[HSE] Ba3HfTi2O9 (P-3m1): volume per atom = 13.2 Å3/atom
[GAM] tetragonal AsGeTe2Ti2 (P-4m2): density of states within about 0.4 eV of the Fermi energy = 0.435 states/eV per atom
[AM05] tetragonal Hf-Mo-W-Co compound Hf6MoWCo4 (I4/mmm), fixed Al6MoWCo4 cell: calculated electronic band gap = 0.00 eV
[r²SCAN] hexagonal BrCdHO (P63mc), (0001) in-plane biaxial strain of +4.5% (remark: without LO-TO splitting): maximum zone-center phonon frequency (no LO-TO splitting) = 3712 cm^-1
[rVV10] TlInH2S2 (P-1): enthalpy of formation = -0.27 eV per atom
[RS-DDH] monoclinic AgAl2IS3 (Cm): calculated direct band gap = 3.438 eV
[HSE] MgCdGe2As4 (I-4), at 1 GPa: lattice parameter along the a axis = 5.946 angstrom, c = 11.14 angstrom, ρ_calc = 4.907 g cm⁻³, average nearest-neighbor distance = 2.477 angstrom, distance from arsenic to the closest atom in its first coordination shell = 2.429 angstrom, largest As–ligand distance in the first coordination shell = 2.642 angstrom
[r²SCAN+D3(BJ)-ATM+SOC] tetragonal La-Pt-In compound LaPtIn3 (I4mm): density of states within about 0.2 eV of the Fermi energy = 0.463 states/eV per atom
[PET-OMAD-S (machine-learned potential)] trigonal LiScTe2 (lithium scandium telluride) (P-3m1): Voigt–Reuss–Hill shear modulus = 26.56 GPa, E_VRH = 62.98 GPa, C11 = 77.36 GPa, C12 = 21.94 GPa, C13 = 14.07 GPa, C33 = 52.89 GPa
[GGA-PBEsol] tetragonal Al5P4Sb (I-4): volume per atom = 21.9 Å3/atom
[r²SCAN] orthorhombic LaYO3 (Pnma), at 6 GPa: total (electronic + ionic) dielectric constant = 33.5 [experiment: LaYO3 (Pnma): static permittivity = 29 (film, La2O3 and Y2O3 combined 1:1)]
[HSE] rhombohedral InAlN2 (indium aluminum nitride) (R3m), (10-10) in-plane biaxial strain of -0.8%: calculated direct band gap = 1.980 eV [experiment: Al0.5In0.5N (alloy, wurtzite, P63mc): optical gap = 2.56 eV (film, sputtered on sapphire, degenerate n-type 10^20-10^21 cm-3, Burstein-Moss shifted)]
[HSE] Sr2MnO4 (I4/mmm), +2.4% biaxial strain in the (100) plane (remark: not the ground state): volume per atom = 13.2 Å3/atom [experiment: unstrained Sr2MnO4 (I4/mmm): volume = 12.80 Å³/atom (diffraction)]
[MACE-MPA-0+D3(BJ) (machine-learned potential)] SOCl2 (P21/m) (remark: doubtful: it relaxed to a cell whose proportions differ from the given one's by over 8%; without LO-TO splitting): maximum zone-center phonon frequency (no LO-TO splitting) = 1160 cm^-1
[PET-OMAD-S (machine-learned potential)] trigonal BiLuO2S (P3m1): C44 = 59.62 GPa, ν_H = 0.255, longitudinal sound speed in the polycrystalline material = 4.471 km/s, v_t (polycrystal) = 2.562 km/s, Debye temperature from elastic wave velocities = 332.0 K
[LDA] rhombohedral Cu2GaBiO6 (copper gallium bismuth oxide) (R3) (remark: doubtful: it includes the strain energy of another functional's geometry): enthalpy of formation = -1.29 eV per atom
[r²SCAN] tetragonal Mg-Y-Zn-Pb compound MgYZn2Pb (I-4m2) (remark: without LO-TO splitting): maximum zone-center phonon frequency (no LO-TO splitting) = 260 cm^-1
[HISS] trigonal SrZnO2 (strontium zinc oxide) (P3121): volume per atom = 15.0 Å3/atom [experiment: SrZnO2 (Pnma): volume = 13.90 Å³/atom (diffraction)]
[LDA] monoclinic CrCuSe4 (chromium copper selenide) (P2/m): net magnetization = 0.00 μB per atom
[PBEsol+DMFT] CoNi3Mn2 (P2/m) (remark: not the ground state): calculated electronic band gap = 0.00 eV
[r²SCAN] orthorhombic GaAl3Sb4 (gallium aluminum antimonide) (Amm2): frequency of the lowest Γ-point optical mode (negative values denote imaginary frequencies) = 49.19 cm^-1
[GGA-PBEsol] Ba2ZnAu (P3m1): bulk modulus B = 16 GPa
[r²SCAN] monoclinic CuBi3O6 (copper bismuth oxide) (P2/m): enthalpy of formation = -1.09 eV per atom
[GGA-PBEsol] monoclinic AgAlHg2S2Se2 (Cm): Voigt–Reuss–Hill shear modulus = 13.30 GPa, E_VRH = 36.39 GPa, ν_H = 0.368, longitudinal sound speed in the polycrystalline material = 3.149 km/s, v_t (polycrystal) = 1.439 km/s, Debye temperature from elastic wave velocities = 166.3 K
[rVV10+U] tetragonal RbCuO (rubidium copper oxide) (I4/mmm): calculated electronic band gap = 1.51 eV
[r²SCAN0] Ba4Pb2BiAsSb2 (Pm): calculated direct band gap = 1.303 eV
[PET-OMat-S+D3(BJ) (machine-learned potential)] trigonal Li2BaSe2 (lithium barium selenide) (P-3m1): frequency of the lowest Γ-point optical mode (negative values denote imaginary frequencies) = 97.55 cm^-1, average lattice thermal conductivity at room temperature = 5.420 W/m·K, lattice contribution to the thermal conductivity normal to the c axis at room temperature = 5.154 W/m·K, lattice thermal conductivity in the c direction at room temperature = 5.950 W/m·K, Tr(κ_L)/3 at room temperature with zero isotopic mass variance = 5.577 W/m·K
[GGA-PBEsol] hexagonal BaAgP (barium silver phosphide) (P-6m2), under uniaxial strain of -3% in the [0001] direction: volume per atom = 24.7 Å3/atom [experiment: unstrained BaAgP (P63/mmc): volume = 25.76 Å³/atom (diffraction)]
[LDA] monoclinic Br2CdGeO2Sn (Cm): directionally averaged hole effective mass (harmonic mean) = 0.988 m_e, Γ-point frequency of the computational cell's topmost phonon branch = 492.3 cm^-1
[HSE] orthorhombic AlGaN2 (aluminum gallium nitride) (Pmn21): calculated electronic band gap = 4.28 eV
[EAM (force field)] tetragonal Ta-Ag-Al compound TaAg2Al3 (P4mm) (remark: doubtful: it relaxed to a cell whose proportions differ from the given one's by over 8%): volume per atom = 17.2 Å3/atom
[rVV10] monoclinic Nb2PdS4SeTe (Cm): enthalpy of formation = -0.81 eV per atom